| compound | symmetry | system | measured | functional | remark | calculated band gap [eV] |
|---|---|---|---|---|---|---|
| AgBGeO4 | I-4, No. 82 | - | - | HSE06 | - | 3.57 |
| V3Mn | P4/mmm | - | - | LDA+SOC | - | 0.00 |
| Ag3SO4F | P-43m | -3% uniaxial strain along [110] | - | HSE06 | - | 2.58 |
| MgCd4Se5 | R3m | +1.2% biaxial strain in the (0001) plane | - | HSE06 | - | 1.70 |
| anatase hafnium(IV) oxide | I41/amd, No. 141 | - | HfO2 (amorphous): band gap = 5.7 eV (electron energy loss spectroscopy) | PBEsol | - | 4.39 |
| B20 RuGe | P213 | -2% uniaxial strain along [001] | unstrained RuGe (B20 cubic, P213): band gap = 0.15 eV (ceramic, electrical resistivity) | r2SCAN | doubtful: the gap is so narrow that the bands may be crossed or inverted | 0.08 |
| Cs3Sc2AlSb3H3 | R3 | - | - | MS1 | - | 1.80 |
| ScReNi4 | F-43m | - | - | HSE03 | - | 0.00 |
| 2H-copper aluminum dioxide | - | +2% biaxial strain in the (11-20) plane, other dimensions held | - | DD-RSH-CAM | - | 3.97 |
| AlBN2 | Pmc21 | at 2 GPa | - | PBEsol | - | 3.93 |
| Al3NPAs | Imm2, No. 44 | -0.5% uniaxial strain along [010] | - | PBEsol | - | 0.40 |
| Cu2HgGeS2Se2 | Fmm2, No. 42 | - | - | HSE06 | - | 0.89 |